DFT results

Crystal & Symmetry & System & Theory & Remark & Result & expt. \\
\hline
BaLi2GeS4 & I-42m & (100) surface, 6.7 Å film & GGA-PBE & - & ionization potential 6.14 eV & - \\
Zn$_3$S$_2$Se & Cm, No. 8 & Cl dopant on a Se site (site 2 of 2), 1 in 6 & PET-OMat-S (machine-learned potential) & - & substitution energy 0.26 eV & - \\
Ga$_5$AlAs$_6$ & P3m1, No. 156 & neutral antisite As on the Ga sublattice (site 4 of 5), 36-atom cell, from the pure elements & GGA-PBEsol & doubtful & defect formation energy 1.92 eV & - \\
Li3AgPCl & R3m & (11-20) surface, 10.6 Å film & WC & doubtful: it includes the strain energy of another functional's geometry & surface energy 0.35 J/m² & - \\
Sr$_2$PbAl$_3$Ge$_3$H$_3$ & R3, No. 146 & - & r²SCAN & - & hole mass (harmonic mean over directions) 0.621 m_e; highest zone-centre vibration of the computed cell 1368 cm⁻¹ & - \\
W$_2$Ag & Fmmm, No. 69 & (001) facet, 6.9 Å film & DFT-LDA & - & work function 5.79 eV & - \\
GaAlB4N6 & P3m1 & neutral Al-on-Ga antisite, 48-atom cell & HSE06@PBE & - & calculated widest gap near the Fermi level 4.702 eV; calculated gap between filled and empty levels 4.702 eV & - \\
ordered MgS$_{0.25}$Se$_{0.75}$ & P$\bar{6}$m2, No. 187 & (11$\bar{2}$0) facet, 6.7 Å film & DFT-LDA & - & electron affinity 3.57 eV & - \\
ordered Ga$_{0.5}$Al$_{0.5}$Bi & P3m1, No. 156 & (11$\bar{2}$0) facet, 8.9 Å film & RPBE & - & ionization potential 4.30 eV & - \\
CoNiCu$_2$ & I$\bar{4}$m2, No. 119 & Fe dopant on a Co site, 20% Fe & r²SCAN & - & density of states within about 0.4 eV of the Fermi level 0.709 states/eV per atom; spin polarisation near the Fermi level -58.65 %; net spin moment of the cell 12.87 μB; largest spin moment on one atom 3.133 μB & - \\
Y2TiNiO6 & P21/c & - & GGA-PBE & - & largest spin moment on one atom 1.527 μB; energy of mixing from YTiO3 and YNiO3 in the Pnma structure -163.3 meV/atom & - \\
ordered Sr$_3$Al$_{0.5}$Ga$_{0.5}$N$_3$ & P$\bar{6}$, No. 174 & - & GGA-PBE & - & shear modulus (Hill average) 35.75 GPa; Young's modulus (Hill average) 89.11 GPa; highest zone-centre vibration of the computed cell 659.2 cm⁻¹; energy of mixing from Sr3GaN3 and Sr3AlN3 in the P63/m structure 0.241 meV/atom; Poisson's ratio (Hill average) 0.246; longitudinal speed of sound in a polycrystal 4.972 km/s & - \\
Pb3SSeTe & I4mm & - & GGA-PBEsol & - & volume 29.4 Å³ per atom & - \\
Ta$_2$NbCo$_9$ & P$\bar{3}$m1, No. 164 & - & PET-OMat-S (machine-learned potential) & - & elastic constant C44 101.6 GPa; Poisson's ratio (Hill average) 0.272; longitudinal speed of sound in a polycrystal 5.738 km/s; transverse speed of sound in a polycrystal 3.210 km/s; elastic Debye temperature 464.2 K & - \\
Zr$_3$Ge$_3$N$_8$ & R$\bar{3}$m, No. 166 & - & GGA-PBEsol & - & shear modulus (Hill average) 75.95 GPa; Young's modulus (Hill average) 202.9 GPa; elastic constant C11 318.5 GPa; elastic constant C12 152.0 GPa & - \\
AgCuAl$_2$O$_4$ & P$\bar{6}$m2, No. 187 & (11$\bar{2}$0) facet, 7.3 Å film & PBE+D4 & doubtful: it includes the strain energy of another functional's geometry & surface energy 1.61 J/m² & - \\
NaGe$_3$P$_3$ & Pmc2$_1$, No. 26 & - & GGA-PBEsol & - & calculated widest gap near the Fermi level 0.977 eV; calculated gap between filled and empty levels 0.977 eV & band gap = 2.06 eV (powder, diffuse reflectance) \\
ZrSiTe (zirconium silicon telluride) & P4/nmm, No. 129 & - & GGA-PBEsol & - & energy of formation -0.88 eV per atom & - \\
InCu$_3$O$_2$ & R$\bar{3}$m, No. 166 & (0001) facet, 13.0 Å film & GGA-PBEsol & - & surface energy 0.10 J/m² & - \\
YTaO4 & P21/c & (001) surface, 7.5 Å film & GGA-PBE & - & surface energy 0.93 J/m² & - \\
Nb$_2$RuPt & P4/mmm, No. 123 & - & GGA-PBEsol & - & density of states within about 0.2 eV of the Fermi level 0.761 states/eV per atom; mean Fermi velocity 4.674 10⁵ m/s & - \\
Nb$_2$Mo$_3$ & C2/m, No. 12 & - & PET-MAD-S 1.6 (machine-learned potential) & - & energy of formation -0.04 eV per atom & - \\
HfTi$_2$N$_3$ & P$\bar{3}$m1, No. 164 & - & MACE-MPA-0 (machine-learned potential) & - & shear modulus (Hill average) 150.0 GPa; Young's modulus (Hill average) 376.1 GPa; elastic constant C11 454.3 GPa; elastic constant C12 150.0 GPa; elastic constant C13 165.8 GPa; elastic constant C33 422.1 GPa & - \\
TiSnSSe$_3$ & Pm, No. 6 & 2D slab, 2 layers & rev-vdW-DF2 & - & density of states within about 0.2 eV of the Fermi level 0.209 states/eV per atom & - \\